Mo2W5Nb [I4/mmm] by LDA => mean atomic volume 15.6 Å³/atom
Hg2MgO3 [P3m1] by PBEsol => mean atomic volume 15.3 Å³/atom
Ga2La3 [I4/mmm], biaxially strained by +1.5% in the (001) plane by SCAN+rVV10 => mean atomic volume 27.7 Å³/atom
NbW3CN3 [P3m1] by r2SCAN => mean atomic volume 10.4 Å³/atom
AlGaInSb3 [Cm] by LDA => mean atomic volume 29.9 Å³/atom
RuHf2N3 [Immm] by r2SCAN => mean atomic volume 11.1 Å³/atom
Zn2SnSe2S2 [C2] by PET-OMat-S (machine-learned potential) => mean atomic volume 25.1 Å³/atom
Al4MgSr [P6/mmm] by PBEsol => mean atomic volume 21.9 Å³/atom
SnCoMg2 [P63/mmc], uniaxial strain ε = -1% along [11-20] by SevenNet-0 (machine-learned potential) => mean atomic volume 18.1 Å³/atom
MoSi2-type Au2Al [I4/mmm], +1% biaxial strain in the (001) plane by EAM (force field) => mean atomic volume 17.5 Å³/atom
Ta2SiP3 [P-4m2] by PBEsol => mean atomic volume 14.7 Å³/atom
RhCu2Al2 [Cm] by r2SCAN+rVV10+SOC => mean atomic volume 12.9 Å³/atom
Cs2CaI4 [I4/mmm], -0.8% biaxial strain in the (001) plane by r2SCAN => mean atomic volume 51.2 Å³/atom
TiHfP [P4/nmm] by r2SCAN => mean atomic volume 16.0 Å³/atom
Zn5SSe4 [R3m] by PBEsol => mean atomic volume 21.7 Å³/atom
tetragonal YNbO4 [I41/a] by r2SCAN => mean atomic volume 12.4 Å³/atom [measured: YNbO4 (C2/c): volume 12.36 Å³/atom (diffraction)]
LaKCs2I6 [Fm-3m] by r2SCAN => mean atomic volume 54.4 Å³/atom
NaKTeBrCl5 [P1] by r2SCAN => mean atomic volume 32.1 Å³/atom
Be3CdS2Te2 [Pm] by PET-MAD-S 1.6 (machine-learned potential) => mean atomic volume 21.0 Å³/atom
Al2RhNb [P4/mmm] by PET-OMAD-S (machine-learned potential) => mean atomic volume 14.8 Å³/atom
BaCaBiSbO6 [R3] by r2SCAN+D3(BJ) => mean atomic volume 14.8 Å³/atom
SnSeTe [P-3m1] by optB88-vdW => mean atomic volume 29.6 Å³/atom
AuIn2Ga [R3m] by r2SCAN+SOC => mean atomic volume 23.3 Å³/atom
Ni3Ba2 [P-3m1] by HISS => mean atomic volume 27.8 Å³/atom
SnGeSi6 [Pm] by GFN1-xTB (tight binding) => mean atomic volume 23.3 Å³/atom
AgIrTi4 [P4/mmm] by vdW-DF3-opt2 => mean atomic volume 16.1 Å³/atom
Ti2AlSn [I-4m2] by PBEsol => mean atomic volume 17.3 Å³/atom
WAl2O6 [P-31m] by r2SCAN+D3(BJ)-ATM => mean atomic volume 9.3 Å³/atom
Al3Cu2AuZrSc2 [Amm2] by PET-OMat-S (machine-learned potential) => mean atomic volume 17.5 Å³/atom
Ta2BaO6 [C2/m] by PBEsol => mean atomic volume 15.5 Å³/atom
GaHg2CsSe4 [I222] by optB86b-vdW+U => mean atomic volume 31.7 Å³/atom
GaInN2 [R-3m], at 6 GPa by r2SCAN => mean atomic volume 10.7 Å³/atom